crystal & space group & system & theory & remark & volume [Å³/atom] & experiment \\
\hline
Ti3WIrCu5 & Amm2 & at 8 GPa & r2SCAN meta-GGA & - & 13.2 & - \\
In2GaAl3N6 & #159 & - & DFT (PBE) & - & 12.5 & - \\
MgNiFe4O8 & #160 & (0001) biaxial strain, ε = -1.6% & r2SCAN meta-GGA & not the ground state & 10.5 & - \\
SrScZnTaO6 & #216 & - & DFT (PBE) & - & 12.7 & - \\
Hf3ZrTa2N6 & #5 & +1.2% [001] uniaxial strain & PET-OMAD-S (machine-learned potential) & - & 11.1 & - \\
In3PAsSb & #8 & - & r2SCAN meta-GGA & - & 29.6 & - \\
Ta2Nb2Si3Ge & #6 & (001) biaxial strain, ε = -1.5% & PET-OMat-S (machine-learned potential) & - & 16.2 & - \\
NbSiAs & P4/nmm & - & r2SCAN meta-GGA & - & 16.2 & volume 16.04 Å³/atom (diffraction) \\